Mg$_5$Zn$_2$O$_7$ (C2/m); rigid-ion Morse (force field) (remark: without LO-TO splitting); highest zone-center phonon frequency 658 cm-1
AlTaC2 (P3m1); PET-OMat-S (machine-learned potential) (remark: without LO-TO splitting); highest zone-center phonon frequency 763 cm-1
Al$_2$AsSb (R3m), +3% shear strain between [1-100] and [0001]; PET-OMat-S+D3(BJ) (machine-learned potential) (remark: without LO-TO splitting); highest zone-center phonon frequency 365 cm-1
Ga$_2$AlP$_2$Sb (P3m1); PBE (remark: without LO-TO splitting); highest zone-center phonon frequency 382 cm-1
diamond cubic silicon (Fd$\bar{3}$m); PBE (remark: without LO-TO splitting); highest zone-center phonon frequency 503 cm-1; vs measured: highest zone-centre phonon 520.2 cm⁻¹ (diamond, single crystal, 298 K, Raman scattering)
cubic sodium sulfide, +0.8% biaxial strain in the (001) plane; LDA (remark: without LO-TO splitting); highest zone-center phonon frequency 216 cm-1
GaAlNP (P3m1), +2% uniaxial strain along [0001]; PET-OMat-S (machine-learned potential) (remark: without LO-TO splitting); highest zone-center phonon frequency 508 cm-1
1T-titanium diselenide, at 4 GPa; GFN1-xTB (tight binding) (remark: doubtful: it relaxed to a cell whose proportions differ from the given one's by over 8%; without LO-TO splitting); highest zone-center phonon frequency 272 cm-1
lithium hydroxide (P4/nmm), +1.5% uniaxial strain along [100], other dimensions held; PBE+D3(BJ) (remark: without LO-TO splitting); highest zone-center phonon frequency 3778 cm-1; vs measured: unstrained LiOH (P4/nmm): highest zone-centre phonon 3678 cm⁻¹ (powder, infrared absorption)
B2 cesium chloride; PBE+D3(BJ) (remark: without LO-TO splitting); highest zone-center phonon frequency 90 cm-1; vs measured: CsCl (Pm-3m): highest zone-centre phonon 101 cm⁻¹ (film, far-infrared transmission)
MgHg$_3$ZnTe$_5$ (Cm); SevenNet-l3i5 (machine-learned potential) (remark: without LO-TO splitting); highest zone-center phonon frequency 231 cm-1
TiVO$_4$ (Pmc2$_1$); MACE-MPA-0 (machine-learned potential) (remark: without LO-TO splitting); highest zone-center phonon frequency 878 cm-1
HfMo$_2$Cr (P2/m); SevenNet-0 (machine-learned potential) (remark: doubtful: it relaxed to a cell whose proportions differ from the given one's by over 8%; without LO-TO splitting); highest zone-center phonon frequency 223 cm-1
Sn$_2$Si (P3m1); PBEsol (remark: without LO-TO splitting); highest zone-center phonon frequency 329 cm-1
GeSi$_2$ (P$\bar{3}$m1), +1.2% biaxial strain in the (0001) plane; PBEsol (remark: without LO-TO splitting); highest zone-center phonon frequency 485 cm-1
lanthanum oxysulfide (P$\bar{3}$m1), on the lattice of Ho2O2S; PBEsol (remark: without LO-TO splitting); highest zone-center phonon frequency 476 cm-1